{"compound": "AgZn2GaS4", "space_group": "Pmn2_1", "method": "r²SCAN+rVV10", "density [g cm⁻³]": 4.47, "energy relative to the most stable decomposition products [meV atom⁻¹]": 8, "cohesive energy of the solid [eV/atom]": 3.52}
{"compound": "Ti3Si4", "space_group": "Cmcm", "method": "r²SCAN", "bulk modulus B [GPa]": 142}
{"compound": "HgZn3Se3S", "space_group": "R3m", "method": "r²SCAN", "density [g cm⁻³]": 5.89, "energy relative to the most stable decomposition products [meV atom⁻¹]": 34, "cohesive energy of the solid [eV/atom]": 2.63}
{"compound": "Li6Ti4Te9", "space_group": "P-3m1", "method": "r²SCAN", "E_form [eV/atom]": -0.93}
{"compound": "ScSb3S6", "space_group": "C2/m", "method": "r²SCAN+rVV10", "energy relative to the most stable decomposition products [meV atom⁻¹]": 5, "cohesive energy of the solid [eV/atom]": 3.89}
{"compound": "Ni2Pd16B3", "space_group": "C2/m", "method": "r²SCAN", "remark": "the magnetic order is undecided", "total magnetic moment per atom [Bohr magnetons per atom]": 0.07}
{"compound": "SrNiIrO6 (2-1-12)", "space_group": "P312", "method": "r²SCAN+U", "E_vac − E_VBM [eV]": 6.06}
{"compound": "BaInNb2N5", "space_group": "P21", "method": "r²SCAN", "E_form [eV/atom]": -0.85}
{"compound": "Zr7N", "space_group": "P2_1/m", "system": "non-spin-polarized", "method": "r²SCAN", "density [g cm⁻³]": 6.53, "cohesive energy of the solid [eV/atom]": 6.09, "total density of states (TDOS) at EF [per eV per atom]": 0.675}
{"compound": "ZrReSi", "space_group": "P-62m", "method": "the RPA on formation and cohesion (on r²SCAN's orbitals)", "RPA atomization energy per atom [eV/atom]": 6.88}
{"compound": "BaClF5", "space_group": "I4/mcm", "method": "r²SCAN", "shear modulus G [GPa]": 16, "Young modulus [GPa]": 43}
{"compound": "cubic BN", "method": "r²SCAN+rVV10", "atomic volume [Å³ per atom]": 5.9, "measured": "volume = 5.91 Å³/atom (diffraction)"}
{"compound": "Cu3SiO5", "space_group": "Cmc2_1", "method": "r²SCAN", "E_form [eV/atom]": -1.45}
{"compound": "ZnAl2Se4", "space_group": "P-42c", "method": "r²SCAN", "computed smallest valence-to-conduction band separation at the same k-point [eV]": 2.95, "measured": "ZnAl2Se4 (I-4): band gap = 3.52 eV (13 K, optical energy gap)"}
{"compound": "NaZnAl2N3", "space_group": "Pbca", "method": "r²SCAN+rVV10", "atomic volume [Å³ per atom]": 11.4}
{"compound": "NiCr2Se4", "space_group": "C2/m", "method": "r²SCAN+rVV10", "total magnetic moment per atom [Bohr magnetons per atom]": 0.00}